Simulation summary

SrZn₂GaSi (I4mm) (+1.6% [100] uniaxial strain) was studied in MACE-MPA-0 (machine-learned potential), where its volume equals 20.3 Å³/atom.
Pb3Zn2S2Te3 (Cm) was studied in r2SCAN meta-GGA, where its formation energy equals -0.50 eV/atom.
Within HSE03, ScHf5 (P-62m) is found to have a volume of 22.9 Å³/atom.
MoGeAs (P3₂12) was studied in HSE06 hybrid DFT, where its density of states within about 0.2 eV of the Fermi level equals 0.488 states/eV per atom.
Within HSE06 hybrid DFT, In₄GaN₅ (R3̄m) (remark: without LO-TO splitting) is found to have a highest zone-center phonon of 604 cm-1.
Within vdW-DF-cx, PtS2Cl2 (C2/m) (+0.8% uniaxial strain along [010]) is found to have a volume of 20.5 Å³/atom.
Experimentally, unstrained SiO2 (α-quartz, P3121) has a band gap of 8.9 eV. β-cristobalite silica (I4̄2d) (+4.5% biaxial (110) strain at constant perpendicular cell length) was studied in r2SCAN meta-GGA, where its theoretical band gap equals 6.11 eV.
When Ba2PbO4 (I4/mmm) is measured, the band gap is 1.45 eV (powder, diffuse reflectance). Ba2PbO4 (Pbam) was studied in r2SCAN meta-GGA, where its theoretical band gap equals 1.65 eV.
Within r²SCAN+D3(BJ), KInSe₂ (P3̄m1) (in the unit cell of KScSe₂) is found to have a static dielectric constant of 12.1.
Within DFT (PBEsol), NaLiTe (F4̄3m) is found to have an electron effective mass of 0.23 m_e.
Within r2SCAN meta-GGA, MgSc₂Pd₃ (P4/mmm) (external pressure of 10 GPa) is found to have a change in volume of -7.273 %.
Within DFT (PBEsol), AuInSn2 (P4mm) is found to have a resistivity times mean free path, ρλ (mean over directions) of 8.479 10⁻¹⁶ Ω m², a resistivity times mean free path, ρλ (in the basal plane) of 7.727 10⁻¹⁶ Ω m², a resistivity times mean free path, ρλ (along c) of 10.53 10⁻¹⁶ Ω m², a Poisson's ratio (Hill average) of 0.464 and a longitudinal speed of sound in a polycrystal of 2.674 km/s.
Within GAM, zinc tin antimonide (I4̄2d) (+1.5% biaxial (110) strain at constant perpendicular cell length) is found to have a lowest optical phonon at the zone centre (negative if imaginary) of 50.62 cm⁻¹.
Within r²SCANh, YSc2AlN4 (Cmmm) (+3.6% biaxial strain in the (010) plane) is found to have a theoretical smallest direct gap of 1.292 eV.
Within MEAM (force field), Pt₇Ni₂ (P3̄1m) (biaxial ε∥ = +1.6%, (112̄0) plane) is found to have a lowest optical phonon at the zone centre (negative if imaginary) of 68.97 cm⁻¹.
SnBi₄S₇ (P3̄m1) (+2.4% [112̄0] uniaxial strain) was studied in DFT-LDA, where its volume equals 24.3 Å³/atom.
Within DFT (PBEsol), K₂GaF₅ (P4/mmm) is found to have a volume of 17.0 Å³/atom.
Within DFT (PBEsol), LaPd2Sn (R-3m) is found to have a formation energy of -0.83 eV/atom.
Within HSE06 hybrid DFT, LaPdInGa2 (F222) is found to have a density of states within about 0.4 eV of the Fermi level of 0.375 states/eV per atom.
Within DFT (PBEsol), Co₂Ni₃Cu (P4/mmm) is found to have a volume of 10.5 Å³/atom.
Within r²SCAN+D3(BJ)-ATM, SrMgO₂ (P3₁21) is found to have a lowest optical phonon at the zone centre (negative if imaginary) of 63.89 cm⁻¹, a mean electronic relative permittivity of 3.130, a long-wavelength refractive index (mean over directions) of 1.769 and a birefringence (extraordinary less ordinary index) of 0.009.
Within DFT (PBEsol), RbPS₃ (Immm) is found to have a lowest optical phonon at the zone centre (negative if imaginary) of 43.14 cm⁻¹.
NaAgFeBr₄ (P2/m) was studied in LAK (remark: doubtful: it includes the strain energy of another functional's geometry), where its energy of mixing from Ag2FeBr4 and Na2FeBr4 in the Cmmm structure equals 4.656 meV/atom.
Pb₂Ge₃ (C2/m) (in the unit cell of Sn₂Ge₃) was studied in SOGGA, where its density of states within about 0.2 eV of the Fermi level equals 0.138 states/eV per atom.
Within r2SCAN meta-GGA, V₂Mn₃Al (Cmmm) (remark: doubtful) is found to have a formation energy of -0.33 eV/atom.
Within PET-OMAD-S (machine-learned potential), In5P2As3 (I-4m2) is found to have a bulk modulus of 57 GPa.
Within MACE-MPA-0 (machine-learned potential), CuPdZnGa (F-43m) (remark: without LO-TO splitting) is found to have a highest zone-center phonon of 162 cm-1.
CaZn₂Ga₄ (I4/mmm) was studied in r²SCAN+SOC, where its density of states within about 0.2 eV of the Fermi level equals 0.273 states/eV per atom.
MgCdSeS (Pmm2) (-1.5% biaxial strain in the (001) plane) was studied in DFT (PBEsol) (remark: without LO-TO splitting), where its highest zone-center phonon equals 273 cm-1.
YRuSi (P4/nmm) was studied in HSE06 hybrid DFT, where its volume equals 19.1 Å³/atom.
LiSrZrAu (F4̄3m) was studied in DFT (PBEsol), where its lowest optical phonon at the zone centre (negative if imaginary) equals 41.91 cm⁻¹.
Measurements on GaS (P63/mmc) find a thermal conductivity of 10 W/(m K) (single crystal, in the basal plane, 295 K, steady-state heat flow). gallium(II) sulfide (R3̄m) was studied in r²SCAN+D3(BJ) (remark: doubtful: two programs disagree under rev-vdW-DF2), where its lattice thermal conductivity along the c axis at 300 K equals 2.647 W/(m K).